Q: What does r2SCAN give for Al5 Pd3 Ru3 Sn1 (#35)?
A: The crystallographic density Dx is 8.500 g/cc, the mean nearest-neighbor separation is 2.587 Å, the unit-cell parameter a is 4.360 Å, the lattice constant b is 13.09 Å, the length of lattice vector c is 6.000 Å and the average distance from the Sn site to its 14 nearest neighbors is 2.855 Å.

Task: estimate the LDA result for F2 Hf1 O6 P2 (#164).
Answer: computed band gap 4.79 eV

Task: estimate the PBEsol result for SrCaMo2O8 (I-4).
Answer: median optical excitation energy 7.441 eV

Experiment gives CaMoO4 (I41/a) at ambient pressure a band gap of 4.76 eV (single crystal, optical absorption edge).
Q: What does HSE06 give for scheelite-type calcium molybdenum oxide (pressurized to 8 GPa)?
A: The computed band gap is 5.00 eV.

Q: What does M11-L give for Ga5PAs2Sb2 (I-4m2)?
A: The computed band gap is 0.54 eV.

Q: What does PBEsol+DMFT give for Cr1 Ga2 O8 Te1 (#65)?
A: The largest lasting magnetic moment of any d shell in the paramagnetic regime is 2.034 Bohr magnetons and the largest instantaneous d-shell moment m_inst is 2.365 Bohr magnetons.

Task: estimate the r2SCAN result for Co2 La1 Zn2 (#139).
Answer: crystallographic density Dx 7.712 g/cc, mean nearest-neighbor separation 2.482 Å, unit-cell parameter a 4.055 Å, length of lattice vector c 10.15 Å and average distance from the Co site to its 5 nearest neighbors 2.429 Å

Task: estimate the PBEsol+DMFT result for Ir4Mn (C2/m) (at 4 GPa).
Answer: largest lasting magnetic moment of any d shell in the paramagnetic regime 2.222 Bohr magnetons and largest instantaneous d-shell moment m_inst 2.856 Bohr magnetons

Q: What does SevenNet-0 (machine-learned potential) give for Al2 Co2 Cu1 Ir1 Mn2 (#42)?
A: The isotropic shear modulus μ (Hill approximation) is 27.84 GPa, the aggregate Young's modulus Y (VRH) is 78.52 GPa, the Γ-point frequency of the computational cell's topmost phonon branch is 311.1 1/cm, the energy relative to the P-4m2 ordering with 100% unlike pairs is -3.921 meV atom⁻¹, the Poisson's ratio (Hill) is 0.410 and the speed of sound (longitudinal, polycrystalline) is 4.568 km s⁻¹.

Q: What does r2SCAN give for NiLu2S4 (Fd-3m) (remark: not the ground state)?
A: The magnetic moment is 0.29 μ_B/atom.

Q: What does BEEF-vdW give for Pb4SO7 (R3)?
A: The density of states N(E) averaged over approximately EF ± 0.4 eV is 0.485 states/eV per atom.

Task: estimate the PET-OMat-S (machine-learned potential) result for Al2 As2 Ca1 (#194).
Answer: bulk modulus B0 57 GPa